First-principles data

1. In₂Zn₂ZrHf₃ in #107: LDA DOS near EF (about ±0.4 eV) 0.811 states/eV per atom
2. InAl3P3As in Pmm2, at 3 GPa: r2SCAN largest P–ligand distance in the first coordination shell 2.505 Å, volume change -3.384 %
3. InSb₃Se₄Te₂ in #160, keeping the BiSb₃Se₄Te₂ lattice: HSE06 calculated band gap 0.8 eV
4. Rh₃CuLi₂S₆ in #148: WC cell volume per atom 15 A^3/atom
5. chalcopyrite magnesium silicon phosphide in #122, under uniaxial strain of +2% in the [110] direction: HSE06 calculated minimum vertical band gap 1.892 eV; vs measured: unstrained MgSiP2 (chalcopyrite, I-42d): band gap = 2.34 eV (UV-vis-NIR transmittance)
6. AgPt₂Nb in #123: mBEEF cell volume per atom 16 A^3/atom
7. Al₂MnY in #63: PBEsol magnetization M 0.6 μB per atom
8. Fe3PdB2 in Fmm2: optB86b-vdW (remark: doubtful: it includes the strain energy of another functional's geometry) formation energy from the elements -0.2 eV atom⁻¹
9. Tl₂Pt₃Sr in #191: HSE06 calculated band gap 0.0 eV
10. BaHBrCl in #6, under biaxial strain of +1% in the (001) plane, other dimensions fixed: r2SCAN lowest Γ-point phonon frequency excluding acoustic modes (imaginary reported as negative) 44.70 1/cm, average high-frequency dielectric constant 2.953, long-wavelength index of refraction (isotropic average) 1.718
11. NiAgCu2 in P2/m: EAM (force field) lowest Γ-point phonon frequency excluding acoustic modes (imaginary reported as negative) 35.73 1/cm
12. TaNb2Cu6In3 in Cmmm: PET-OMAD-S (machine-learned potential) bulk modulus K 129 GPa
13. Mo2PtRh in P4/mmm: optB88-vdW DOS near EF (about ±0.2 eV) 0.758 states/eV per atom, mean Fermi velocity ⟨vF⟩ 4.501 10⁵ m/s
14. Zn₂SrO₃ in #71: MACE-MPA-0 (machine-learned potential) (remark: without LO-TO splitting) highest optical phonon frequency at Γ 515 1/cm
15. Hf₃SiC in #221: MACE-MPA-0 (machine-learned potential) lowest Γ-point phonon frequency excluding acoustic modes (imaginary reported as negative) 74.93 1/cm
16. Cu₂IrMn in #139: SevenNet-0 (machine-learned potential) cell volume per atom 13 A^3/atom
17. PtIrBa₂O₆ in #225: PBEsol (remark: not the ground state) cell volume per atom 13 A^3/atom
18. Ga₂In₃P₂Sb₃ in #160, under uniaxial strain of -1% in the [0001] direction: r2SCAN elastic strain energy 0.883 meV atom⁻¹, axial stress under uniaxial loading (tensile positive) -0.980 GPa
19. Cs3Ag2Cl2Br3 in I4/mmm, -2% uniaxial strain along [110]: r2SCAN+SOC cell volume per atom 37 A^3/atom
20. TlNiRhCd in #216: r2SCAN cell volume per atom 16 A^3/atom
21. Y₄SiGeS₂ in #119: PBEsol bulk modulus K 82 GPa
22. MgLiNaSe₂ in #156: PBEsol cell volume per atom 22 A^3/atom
23. Pb2GeSiTe8 in C2/m: PBEsol (remark: without LO-TO splitting) highest optical phonon frequency at Γ 257 1/cm
24. CoSn₂ (cobalt distannide) in #140, under uniaxial strain of -1.5% in the [110] direction: PBEsol DOS near EF (about ±0.2 eV) 0.490 states/eV per atom, elastic strain energy 2.532 meV atom⁻¹, axial stress under uniaxial loading (tensile positive) -2.960 GPa